Simulation summary

| crystal | symmetry | system | functional | remark | result | observed |
|---|---|---|---|---|---|---|
| Hf2Ti2O | P4/mmm | -1% uniaxial strain along [110] | HSE06 hybrid DFT | - | density of states within about 0.2 eV of the Fermi level 0.508 states/eV per atom; energy relative to the unstrained cell 1.286 meV/atom; uniaxial stress, positive in tension -2.460 GPa | - |
| Ti₄Sc₂C₃ | C2/m, No. 12 | - | PET-MAD-S 1.6 (machine-learned potential) | - | bulk modulus 114 GPa | - |
| Sr2MnO3 | Immm | - | DFT-LDA | - | net moment 0.5 μB per atom | - |
| copper metasilicate (CuSiO₃) | Pmma, No. 51 | +3% uniaxial strain along [010] | LC-ωPBE | not the ground state | calculated band gap 9.0 eV | unstrained CuSiO3 (dehydrated dioptase, R-3): band gap = 3.52 eV (powder, 300 K, UV-VIS reflectance) |
| MgRb₂C₂O₆ | R3̄m, No. 166 | - | AM05 | - | calculated smallest direct gap 4.211 eV | - |
| PdNi₂Si₂ | P4/mbm, No. 127 | - | r2SCAN+rVV10 | - | volume 12 Å³ per atom | - |
| Pt₅Ag₂ | I4/mmm, No. 139 | - | HSE06 hybrid DFT | - | energy of formation 0.0 eV per atom | - |
| MgSc₂Si₂ | P4/mbm, No. 127 | - | MACE-MPA-0 (machine-learned potential) | - | lowest optical phonon at the zone centre (negative if imaginary) 135.1 cm⁻¹ | - |
| MgBa₂ | I4/mmm, No. 139 | on the lattice of Ba2Al | GGA-PBEsol | doubtful | Drude plasma energy (along c) 2.558 eV | - |
| TiGe3O8 | C222 | - | GGA-PBEsol | - | transverse speed of sound in a polycrystal 3.917 km/s; elastic Debye temperature 590.7 K | - |
| HgBeGeSe₄ | I4̄, No. 82 | - | GGA-PBEsol | - | hole mass (harmonic mean over directions) 0.204 m_e; shear modulus (Hill average) 22.89 GPa; Young's modulus (Hill average) 58.37 GPa; elastic constant C11 61.85 GPa; elastic constant C12 28.66 GPa | - |
| SnGaCu₂Sr | Imm2, No. 44 | on the lattice of SrAg2GaSn | GGA-PBEsol | - | mean distance to the nearest neighbour 2.799 Å; mean distance from the Cu site to its first shell of neighbours 2.838 Å | - |